First-principles data

Compound	Space group	System	Theory	Remark	Result	measured
Cs2MgH4	I4/mmm	-1.6% uniaxial strain along [100]	AM05	-	mean atomic volume 19.8 Å³/atom	unstrained Cs2MgH4 (Pnma): volume 23.59 Å³/atom (diffraction)
Hg2Zn2STe2Se	Pm	-	Stillinger-Weber (force field)	-	lowest ω_opt(Γ) (< 0 if imaginary) 50.74 cm-1	-
MgHgS2	R-3m	-	DD-RSH-CAM	-	theoretical bandgap energy 2.93 eV	-
ScGa4AlSb6	P3m1	-	PBEsol	doubtful	me* 0.28 mₑ	-
Y3LuZr2P6	Amm2	-	PBEsol	doubtful: it relaxed to a cell whose proportions differ from the given one's by over 8%	mean atomic volume 20.1 Å³/atom	-
La2SnSe	P4/mmm	-	HSE06	-	elastic stiffness coefficient c13 17.11 GPa; elastic stiffness coefficient c33 148.8 GPa; elastic stiffness coefficient c44 23.61 GPa; Poisson's ratio (Hill) 0.261; aggregate compressional wave velocity VP 4.060 km/s; polycrystalline shear wave velocity 2.310 km/s	-
Sc3Ru2Pt	P4/mmm	-	PBEsol	-	incompressibility 158 GPa	-
Ti3NbCN3	Pmm2	-	PBEsol	-	intrinsic resistivity at 300 K 20.2 μΩ·cm	-
FeMn3B2	Fmm2	-	PBEsol	without LO-TO splitting	highest-frequency Γ mode without LO–TO splitting 630 cm-1	-
hexagonal Sc3In	P63/mmc	-	r²SCAN	-	density of states within about 0.2 eV of the Fermi energy 1.780 states/eV per atom	-
CdAl2SeTe3	P1	-1.5% uniaxial strain along [010]	r²SCAN	without LO-TO splitting	highest-frequency Γ mode without LO–TO splitting 348 cm-1	-
CsKAuP	P21/m	-	r²SCAN	doubtful	static dielectric constant 12.6	-